Simulation summary

At the r²SCAN level, Ba4Zn6TlInSn8 [I-42m, no. 121] shows an E_f of -0.44 eV per atom.
According to MACE-MPA-0 (machine-learned potential), Fe5Zn [Cmmm, no. 65] has an E_f of 0.04 eV per atom.
According to GGA-PBEsol, V4CrMn [P4/mmm, no. 123] has an E_f of -0.16 eV per atom.
At the SOGGA level, IrNi5CuAg [Immm] (remark: doubtful: it includes the strain energy of another functional's geometry) shows an E_f of 0.15 eV per atom.
At the SevenNet-l3i5 (machine-learned potential) level, HfNbRuNi [P4mm, no. 99] shows an E_f of -0.38 eV per atom.
According to GGA-PBEsol, Ru4CoPtAl6 [P4/mmm, no. 123] has an E_f of -0.72 eV per atom.
At the LDA level, NaMoIn2F6 [Fm-3m] (remark: doubtful: it includes the strain energy of another functional's geometry) shows an E_f of -2.22 eV per atom.
At the TM level, VNi3Si2 [P-6m2, no. 187] (remark: doubtful: it includes the strain energy of another functional's geometry) shows an E_f of -0.37 eV per atom.
At the GGA-PBEsol level, Pd2CuPb [Pmmn, no. 59] shows an E_f of -0.16 eV per atom.
According to PET-OMAD-S (machine-learned potential), Ti2MoC2 [P-6m2, no. 187] has an E_f of -0.56 eV per atom.
According to MS-B86bl, WCoNi2Al4 [P4/mmm, no. 123] has an E_f of -0.36 eV per atom.
At the HSE level, Ca4As2ClI [R-3m, no. 166] shows an E_f of -1.68 eV per atom.
According to SevenNet-0 (machine-learned potential), Lu4CS3 [Cmmm, no. 65] has an E_f of -1.70 eV per atom.
At the GGA-PBEsol level, YAg [Cmcm, no. 63] shows an E_f of -0.32 eV per atom. In experiments on YAg (Pm-3m), the formation enthalpy is -53.6 kJ/mol.
At the RPA@r2SCAN level, Ir2GeB2 [I4/mmm, no. 139] shows an E_f of -0.07 eV per atom.
According to MACE-MPA-0 (machine-learned potential), Cs3NbO8 [I-42m, no. 121] has an E_f of -1.54 eV per atom.
At the SOGGA11 level, Pb3Sn2CdTe6 [C2/m, no. 12] shows an E_f of -0.45 eV per atom.
According to r²SCAN, Pt2Ni2AgRu3 [I4mm] has an E_f of 0.25 eV per atom.
According to r²SCAN, orthorhombic Ca2Sn has an E_f of -0.76 eV per atom.
At the SevenNet-l3i5 (machine-learned potential) level, BeSiSb2 [Aem2, no. 39] shows an E_f of 0.09 eV per atom.
At the RPA@r2SCAN level, TaTi3P2 [I4mm] shows an E_f of -0.94 eV per atom.
At the MACE-MPA-0+D3(BJ) (machine-learned potential) level, InSbSe3 [P3m1] shows an E_f of -0.42 eV per atom.
According to r²SCAN, Li3SbO4 [C2/m, no. 12] has an E_f of -2.07 eV per atom.
At the mBEEF level, LaCaPO [R-3m, no. 166] (remark: doubtful: it includes the strain energy of another functional's geometry) shows an E_f of -2.29 eV per atom.